Calculated properties

Within vdW-DF2, B2MnO6Sr in R-3 (parallel spins) is found to have a net magnetic moment μ of 0.30 μB per atom.
FeF3 in Pm-3m (spins up-down-up-down) was studied in LDA (VWN), where its net magnetic moment μ equals 0.00 μB per atom.
PbPr2Sc2O7 in I4/mmm was studied in GGA-PBEsol, where its net magnetic moment μ equals 0.33 μB per atom.
BaO6OsSb in P312 was studied in DFT-LDA, where its net magnetic moment μ equals 0.15 μB per atom.
HfFe2B2 (hafnium iron boride) in I4/mmm (+1.5% isotropic strain within the (001) plane) was studied in PBEsol+SOC, where its net magnetic moment μ equals 0.00 μB per atom.
MnFeZn4 intermetallic in Immm was studied in HSE, where its net magnetic moment μ equals 1.08 μB per atom.
Within DFT-LDA, CoPt2Pd2 intermetallic in I4/mmm is found to have a net magnetic moment μ of 0.56 μB per atom.
Mg2CdCo4O7 (magnesium cadmium cobalt oxide) in R3m was studied in r²SCAN, where its net magnetic moment μ equals 0.86 μB per atom.
Cr4Al11 in P-1 was studied in PBEsol+SOC, where its net magnetic moment μ equals 0.28 μB per atom.
Within SCAN, wurtzite MnSe (remark: not the ground state) is found to have a net magnetic moment μ of 2.50 μB per atom.
Within BEEF-vdW, Fe2Co7Pd3 intermetallic in Cm is found to have a net magnetic moment μ of 1.51 μB per atom.
Within GGA-PBEsol, Ti6Co5Pd intermetallic in Immm is found to have a net magnetic moment μ of 0.26 μB per atom.
Within HSE, MoMnCu6 in P-6m2 (on the lattice of MoMnCo6) is found to have a net magnetic moment μ of 0.58 μB per atom.
Ba2WCuO6 (barium tungsten copper oxide) in I4/mmm (+1% isotropic strain within the (001) plane) was studied in HSE, where its net magnetic moment μ equals 0.10 μB per atom.
Within DFT-LDA, hexagonal InNi3 (under 16 GPa pressure) is found to have a net magnetic moment μ of 0.06 μB per atom.
Within GGA-PBEsol, Co2Pt2Cu intermetallic in Imm2 is found to have a net magnetic moment μ of 0.80 μB per atom.
Within HSE, Y2Co5P2 (yttrium cobalt phosphide) in P4/mmm is found to have a net magnetic moment μ of 0.60 μB per atom.
CuINi2O6 in R3 was studied in GGA-PBEsol (remark: doubtful: the cells may be in different spin or electronic states, so their differences needn't come from the stated change), where its net magnetic moment μ equals 0.20 μB per atom.
Within WC, InCrO2 in C2/m is found to have a net magnetic moment μ of 0.00 μB per atom.
C10H24Cu2N4O8 in P-1 (under 1 GPa pressure) was studied in r²SCAN+D3(BJ) (remark: not the ground state), where its net magnetic moment μ equals 0.04 μB per atom.
RhCo4Ga5 intermetallic in P4/mmm was studied in GGA-PBEsol, where its net magnetic moment μ equals 0.06 μB per atom.
Within r²SCAN, FeCo3Ni3 intermetallic in R3m is found to have a net magnetic moment μ of 1.45 μB per atom.
Within HSE, MgCrF5 (magnesium chromium fluoride) in C2/c (up-down-up-down spin configuration) is found to have a net magnetic moment μ of 0.00 μB per atom.
Mn2FeAl5 intermetallic in Amm2 was studied in GGA-PBEsol, where its net magnetic moment μ equals 0.73 μB per atom.
As6Ca3CoMn2Ru3 in F222 (cell parameters taken from Ca3Mn2CoRu3P6) was studied in r²SCAN (remark: doubtful), where its net magnetic moment μ equals 0.24 μB per atom.
Mn2CrTe6 (manganese chromium telluride) in C2/m was studied in HSE, where its net magnetic moment μ equals 1.00 μB per atom.
BaLaFeSnO6 in Pc was studied in vdW-DF-cx (remark: not the ground state), where its net magnetic moment μ equals 0.50 μB per atom.
FeCo4AgGa2 intermetallic in P4/mmm (cell parameters taken from FeRh4AgGa2) was studied in r²SCAN, where its net magnetic moment μ equals 1.14 μB per atom.
MnPtCu2 intermetallic in P4/mmm (under 5 GPa pressure) was studied in PBEsol+SOC, where its net magnetic moment μ equals 1.12 μB per atom.
Within GGA-PBEsol, CrMnAl2 intermetallic in P4/mmm is found to have a net magnetic moment μ of 0.78 μB per atom.
As measured, CuFeO2 (delafossite, rhombohedral, R-3m) has a saturation moment per atom of 1.25 μB (powder, in a saturating field, 8 K, pulsed-field magnetization). CuFeO2 (copper iron oxide) in P63/mmc (up-down-up-down spin configuration) was studied in r²SCAN (remark: doubtful: it relaxed to a cell whose proportions differ from the given one's by over 8%), where its net magnetic moment μ equals 0.00 μB per atom.
Mn2C in I4/mcm (on the lattice of Mn2B) was studied in mTASK, where its net magnetic moment μ equals 1.81 μB per atom.